formula  symmetry  case  functional  remark  result  experiment
VCu8  I4/mmm, no. 139  keeping the VRh8 lattice  r²SCAN  -  mean distance to the nearest neighbour 2.633 Å; mean distance from the Cu site to its 12 nearest neighbours 2.676 Å  -
Sn3S4Se2  -  sheet, +1.5% equibiaxial in-plane strain  r²SCAN  -  mean distance to the nearest neighbour 2.613 Å; height between the outermost atoms 3.201 Å; shortest distance from Sn to its first shell of neighbours 2.573 Å; longest distance from Sn to its first shell of neighbours 2.720 Å  -
Pb2SnCdTe4  C2/m  on the lattice of Pb2SnZnTe4  GGA-PBEsol  -  mean distance to the nearest neighbour 3.048 Å; mean distance from the Cd site to its 6 nearest neighbours 2.998 Å  -
C6H16Al2Cl4N2  P-1, no. 2  uniaxial strain ∥ [010]: +1%, transverse dimensions constant  HSE06+D3  -  mean distance to the nearest neighbour 1.309 Å; shortest distance from Cl to its first shell of neighbours 2.113 Å; longest distance from Cl to its first shell of neighbours 2.114 Å  -
BaHfAs2O8  P-3m1, no. 164  keeping the BaHfV2O8 lattice  r²SCAN  -  mean distance to the nearest neighbour 1.820 Å; mean distance from the As site to its 4 nearest neighbours 1.696 Å  -
Pb2BiInS5  Cmc21, no. 36  keeping the Ba2BiInS5 lattice  HSE  -  mean distance to the nearest neighbour 2.621 Å; mean distance from the Pb site to its 8 nearest neighbours 3.337 Å  -
Y7Ni2TeSe  Imm2, no. 44  uniaxial strain ∥ [001]: +1%, transverse dimensions constant  r²SCAN  -  mean distance to the nearest neighbour 2.905 Å; shortest distance from Se to its first shell of neighbours 3.020 Å; longest distance from Se to its first shell of neighbours 3.237 Å  -
AsSbSTe2  Cm, no. 8  keeping the InSbSTe2 lattice  GGA-PBEsol  -  mean distance to the nearest neighbour 2.684 Å; mean distance from the As site to its 6 nearest neighbours 2.962 Å  -
2H-niobium(IV) selenide  P63/mmc, no. 194  -  r2SCAN+D3(BJ)  -  mean distance to the nearest neighbour 2.598 Å; lattice constant a 3.459 Å; shortest distance from Nb to another atom 2.598 Å  a = 3.447, c = 12.55 Å (powder XRD)
Au2Mg  P63/mmc, no. 194  keeping the Au2Al lattice  r²SCAN  -  mean distance to the nearest neighbour 2.676 Å; mean distance from the Mg site to its 11 nearest neighbours 2.838 Å  -
COSe  R3m, no. 160  keeping the COS lattice  HSE06+D3  -  mean distance to the nearest neighbour 1.339 Å; mean distance from the Se site to its first shell of neighbours 1.700 Å  -
CdGa4As4Se  Cm, no. 8  keeping the CdGa4P4Se lattice  HSE  -  mean distance to the nearest neighbour 2.397 Å; mean distance from the As site to its 4 nearest neighbours 2.400 Å  -
La4NbAs2Te  P2/m, no. 10  keeping the La4SbAs2Te lattice  r²SCAN  -  mean distance to the nearest neighbour 3.058 Å; mean distance from the Nb site to its 6 nearest neighbours 3.161 Å  -
La4Al2O  I4/mmm  on the lattice of La4In2O  r²SCAN  -  mean distance to the nearest neighbour 2.877 Å; mean distance from the Al site to its 9 nearest neighbours 3.463 Å  -
WC-type niobium(III) nitride  -  under +1.5% shear between [11-20] and [1-100]  r²SCAN  -  mean distance to the nearest neighbour 2.224 Å; shortest distance from N to its first shell of neighbours 2.224 Å; longest distance from N to its first shell of neighbours 2.237 Å  -
β-gallium mononitride  -  uniaxial strain ∥ [110]: -2.4%, transverse dimensions constant  GGA-PBEsol  -  mean distance to the nearest neighbour 1.927 Å; shortest distance from N to its first shell of neighbours 1.927 Å; longest distance from N to its first shell of neighbours 1.937 Å  -
Ca3Au2Cd2Sb4  P-3m1, no. 164  keeping the Ca3Au2Zn2Sb4 lattice  r²SCAN  -  mean distance to the nearest neighbour 2.878 Å; mean distance from the Cd site to its 4 nearest neighbours 2.870 Å  -
LaPdAuSn2  P4/nmm, no. 129  uniaxial strain ∥ [110]: +1.5%, transverse dimensions constant  r²SCAN  -  mean distance to the nearest neighbour 2.831 Å; shortest distance from Pd to its first shell of neighbours 2.599 Å; longest distance from Pd to its first shell of neighbours 2.686 Å  -
TiSn3SSe7  Pm, no. 6  under biaxial strain of -2.4% in the (001) plane, other dimensions fixed  r2SCAN+D3(BJ)  -  mean distance to the nearest neighbour 2.599 Å; shortest distance from Ti to its first shell of neighbours 2.407 Å; longest distance from Ti to its first shell of neighbours 2.632 Å  -
Y3ZnGa2  I4/mmm, no. 139  under biaxial strain of +3% in the (001) plane, other dimensions fixed  r²SCAN  -  mean distance to the nearest neighbour 3.130 Å; shortest distance from Y to its first shell of neighbours 3.121 Å; longest distance from Y to its first shell of neighbours 3.170 Å  -
PtNi2Te3Se3  R3, no. 146  keeping the PtPd2Te3Se3 lattice  r2SCAN+rVV10  -  mean distance to the nearest neighbour 2.538 Å; mean distance from the Ni site to its 6 nearest neighbours 2.540 Å  -
ilmenite-type zinc metagermanate  R-3, no. 148  under +1.5% shear between [1-100] and [0001]  HSE  -  mean distance to the nearest neighbour 1.894 Å; shortest distance from Zn to its first shell of neighbours 1.998 Å; longest distance from Zn to its first shell of neighbours 2.010 Å  -
SrGa2P2  P63/mmc, no. 194  keeping the SrAl2P2 lattice  r²SCAN  -  mean distance to the nearest neighbour 2.580 Å; mean distance from the Ga site to its 4 nearest neighbours 2.460 Å  -
Sr3Sc2ZrO9  P-3m1, no. 164  keeping the Ba3Sc2ZrO9 lattice  r²SCAN  -  mean distance to the nearest neighbour 2.255 Å; mean distance from the Sr site to its 12 nearest neighbours 2.967 Å  -
PuIr2Si2  P4/nmm, no. 129  uniaxial strain ∥ [110]: +2.25%, transverse dimensions constant  GGA-PBEsol  not the ground state  mean distance to the nearest neighbour 2.546 Å; shortest distance from Si to its first shell of neighbours 2.384 Å; longest distance from Si to its first shell of neighbours 2.431 Å  -
Rh4Pt6NiRu  P-1  on the lattice of Rh4Co6NiRu  GGA-PBEsol  -  mean distance to the nearest neighbour 2.494 Å; mean distance from the Pt site to its 12 nearest neighbours 2.582 Å  -
ZrCo6Si6  P6/mmm, no. 191  under +1.12% shear between [1-100] and [0001]  r²SCAN  -  mean distance to the nearest neighbour 2.342 Å; shortest distance from Zr to its first shell of neighbours 2.572 Å; longest distance from Zr to its first shell of neighbours 3.087 Å  -
IrNiCu3Al5  Cm, no. 8  under +4.5% shear between [100] and [010]  r²SCAN  -  mean distance to the nearest neighbour 2.440 Å; shortest distance from Al to its first shell of neighbours 2.426 Å; longest distance from Al to its first shell of neighbours 2.961 Å  -
Cr  Im-3m  +6.75% shear strain between [001] and [110]  r²SCAN  -  mean distance to the nearest neighbour 2.365 Å; shortest distance from Cr to its first shell of neighbours 2.365 Å; longest distance from Cr to its first shell of neighbours 2.520 Å  -
BaCa2CdSi2O8  P-3m1, no. 164  keeping the BaCa2MgSi2O8 lattice  r²SCAN  -  mean distance to the nearest neighbour 1.799 Å; mean distance from the Cd site to its 6 nearest neighbours 2.143 Å  -
C6F4I2  P21/c  +2% biaxial strain in the (001) plane, other dimensions held  HSE06+D3  -  mean distance to the nearest neighbour 1.466 Å; shortest distance from F to its first shell of neighbours 1.337 Å; longest distance from F to its first shell of neighbours 1.337 Å  -
Co3Al2Se6  R3  spins 120° order  GGA-PBEsol  -  mean distance to the nearest neighbour 2.304 Å  -